DFT results

According to mBJ, monoclinic ordered In<sub>0.75</sub>Al<sub>0.25</sub>N [No. 6] has a hole effective mass m<sub>h</sub>* harmonically averaged over directions of 0.487 m₀.

According to PET-OMat-S (machine-learned potential), tetragonal NiFe [No. 129] (optimized starting from the Cmma phase) has an energy difference ΔE with respect to the P4/nmm phase of 0.00 meV atom⁻¹.

According to LDA, altaite (lead(II) telluride) has an atomic volume of 32.8 Å³/atom. As measured, it has a volume of 33.60 Å³/atom (diffraction).

At the LDA level, trigonal TaZrCN [No. 156] shows a formation enthalpy of -0.94 eV/atom.

At the EAM (force field) level, orthorhombic ordered W<sub>0.5</sub>Mo<sub>0.5</sub> [No. 65] (biaxially strained by +1.6% in the (100) plane) shows an E<sub>strain</sub> of 13.41 meV atom⁻¹ and a mean in-plane stress σ<sub>∥</sub> (positive = tensile) of 8.315 GPa.

At the PET-OMAD-S (machine-learned potential) level, orthorhombic ordered W<sub>0.5</sub>Mo<sub>0.5</sub>O<sub>3</sub> [No. 74] (uniaxial strain ∥ [001]: +2.4%) shows an E<sub>strain</sub> of 2.341 meV atom⁻¹ and a stress along the uniaxial loading direction (positive for tension) of 1.993 GPa.

According to GGA-PBE, monoclinic Ir<sub>3</sub>Ni<sub>3</sub>Cd<sub>8</sub> [No. 12] (biaxially strained by +2.4% in the (010) plane) (remark: doubtful) has an E<sub>strain</sub> of 6.929 meV atom⁻¹.

According to GGA-PBE, tetragonal KLaHf<sub>2</sub>O<sub>6</sub> [No. 123] has a formation enthalpy of -3.22 eV/atom.

At the GGA-PBEsol level, monoclinic Ta<sub>3</sub>Ir<sub>2</sub>Co<sub>6</sub>Al [No. 8] (at a pressure of 12 GPa) shows a maximum distance from Ta to its first-shell neighbors of 3.128 Å and a ΔV/V<sub>0</sub> of -4.006 %.

According to optB86b-vdW, hexagonal Fe<sub>3</sub>TlSe<sub>3</sub> [No. 176] (spin polarisation off) has a computed band gap of 0.00 eV.

At the PET-OMAD-S (machine-learned potential) level, SiGe [P3m1] (+0.75% biaxial strain in the (0001) plane) shows an atomic volume of 21.5 Å³/atom.

According to SevenNet-l3i5 (machine-learned potential), tetragonal ordered Sn<sub>0.5</sub>Si<sub>0.5</sub>O<sub>2</sub> [No. 109] has a lowest Γ-point phonon frequency excluding acoustic modes (imaginary reported as negative) of -181.8 cm^-1.

At the PBEsol+D3(BJ) level, AlSb [I-4m2] shows a DOS within ~0.2 eV of E<sub>F</sub> of 0.373 states/eV per atom, a mean carrier speed at the Fermi energy of 11.94 10⁵ m/s and a relative energy vs. the sphalerite-type polymorph of 84.81 meV atom⁻¹.

According to PET-OMat-S (machine-learned potential), 3C-elemental silver (uniaxial strain ∥ [001]: -1%) has an atomic volume of 17.8 Å³/atom. When unstrained Ag (Fm-3m) is measured, the volume is 17.05 Å³/atom (293 K, diffraction).

According to LDA, tetragonal LiMnAs [No. 129] (biaxially strained by -0.5% in the (001) plane) has a DOS within ~0.4 eV of E<sub>F</sub> of 0.356 states/eV per atom and a largest local magnetic moment (spin contribution) of 3.181 μB. In experiments on LiMnAs (P4/nmm), the ordered moment is 3.72 μB (for Mn, at 1.6 K, by neutron diffraction, on a powder).

At the PBE+D3(BJ) level, 1T-hafnium disulphide [No. 164] (uniaxial strain ∥ [11-20]: +2%) shows a ⟨ε<sub>⊥</sub>⟩ of -0.353 %.